Computed values

At the RPBE level, rock salt LaTe [Fm-3m] shows a V/N of 35.1 A^3/atom. In the lab, LaTe (Fm-3m) shows a volume of 33.22 Å³/atom (diffraction).
At the r²SCAN+D3 level, tetragonal TlInSe2 [I4/mcm] shows an isotropic shear modulus of 15.9 GPa, an E_iso of 40.6 GPa, a Poisson's ratio of a randomly oriented polycrystal of 0.279, a C11 of 47.8 GPa, a C12 of 17.8 GPa and a C13 of 16.8 GPa. In the lab, it shows a C11 of 42.11 GPa (single crystal, ultrasonic pulse-echo overlap), a C12 of 12.59 GPa (single crystal, ultrasonic pulse-echo overlap) and a C13 of 8.93 GPa (single crystal, ultrasonic pulse-echo overlap).
At the SCAN level, Nd3Ga3Ge2O10S3 [P-62c] shows a V/N of 15.3 A^3/atom.
According to HSE06+D3, KTaO3 [Pm-3m] has a unit-cell parameter a of 3.960 Å. When KTaO3 (Pm-3m) is measured, a = 3.989 Å (perovskite).
At the rVV10 level, γ-CuBr [F-43m] shows a calculated Eg^dir of 0.18 eV. As measured, it has a band gap of 3.08 eV.
According to rVV10, orthorhombic BaI2 [Pnma] has a unit-cell parameter a of 8.930 Å, a lattice parameter b of 5.310 Å and a unit-cell edge length c of 10.774 Å. In the lab, it shows a = 8.922, b = 5.304, c = 10.695 Å (quoted from Brackett et al., on the paper's own axes).
According to vdW-DF-cx, BaH2 [Pnma] has a unit-cell parameter a of 6.680 Å, a lattice parameter b of 4.117 Å and a unit-cell edge length c of 7.766 Å. As measured, BaH2 (Pnma) has a = 6.792, b = 4.168, c = 7.858 Å (diffraction, on the paper's own axes).
According to BEEF-vdW, Na3Li(SO4)2·6H2O [R3c] has an incompressibility of 29 GPa.
According to r²SCANh, wurtzite BeO [P63mc] has a calculated Eg^dir of 9.56 eV. Measurements on BeO (P63mc) find a band gap of 10.5 eV (wurtzite, approximate value).
According to rVV10, 2-MnP4 [P-1] has a net magnetic moment μ of 0.00 μ_B/atom.
At the B3LYP level, Tl2Hg3Se4 [C2/c] (remark: it relaxed far from the starting structure) shows a calculated band gap of 2.64 eV. In the lab, it shows an optical gap of 1.57 eV (at an unstated temperature).
According to DFT (PBE), zinc-blende HgSe [F-43m] has a V/N of 30.7 A^3/atom. Experimentally, it has a volume of 28.07 Å³/atom (diffraction).
At the RPBE level, AuI [P42/ncm] (remark: it relaxed far from the starting structure) shows a unit-cell parameter a of 5.693 Å and a unit-cell edge length c of 14.265 Å. Experiment gives it a = 4.355, c = 13.709 Å (295 K, synchrotron powder XRD).
At the DFT (PBE) level, C40 TaSi2 [P6422] shows a heat of formation of -0.48 eV atom⁻¹. Experiment gives TaSi2 (P6422) a formation enthalpy of -119.3 kJ/mol, or -0.4122 eV/atom (298 K).
At the DFT (PBEsol) level, Cs3Bi2I6Cl3 [P-3m1] shows a heat of formation of -1.14 eV atom⁻¹.
At the HSE06+D3 level, CsTmCdTe3 [Cmcm] (remark: 4f levels left out) shows a calculated band gap of 2.06 eV. In the lab, it shows a band gap of 2.01 eV (orthorhombic).
According to optB86b-vdW, Ba2BiInS5 [Cmc21] has a heat of formation of -1.38 eV atom⁻¹.
At the r²SCAN+D3 level, In(OH)3 [R-3] shows a V/N of 9.0 A^3/atom.
According to DFT (r2SCAN), CoSb3 [Im-3] (remark: without LO-TO splitting) has a highest optical phonon frequency at Γ of 268 1/cm. In the lab, it shows a highest zone-centre phonon of 275 cm⁻¹ (skutterudite, infrared-active Fu mode, far-infrared reflection).
At the r²SCAN+D4 level, CaSnO3 [Pnma] shows a unit-cell parameter a of 5.673 Å, a lattice parameter b of 7.876 Å and a unit-cell edge length c of 5.500 Å. In the lab, it shows a = 3.93 Å (perovskite, cubic perovskite cell, on the paper's own axes).
According to r²SCAN+D4, rutile MgF2 (remark: the highest polar mode's) has a TO phonon wavenumber at the Brillouin zone centre of 467 1/cm.
At the SCAN level, Ba2HgS5 [Pnma] shows a V/N of 27.9 A^3/atom. When it is measured, the volume is 27.67 Å³/atom (293 K, diffraction).
At the vdW-DF-cx level, rutile FeF2 shows a C33 of 168 GPa, a C44 of 33.4 GPa and a C66 of 74.8 GPa. In experiments on it, the C33 is 173.2 GPa (298 K).
At the r²SCAN0 level, CsMnBr3 [P63/mmc] shows a site-resolved spin magnetic moment of Mn of 4.59 μ_B. Measurements on it find an ordered moment of 3.5 μB (CsNiCl3 type, for Mn, 4.5 K).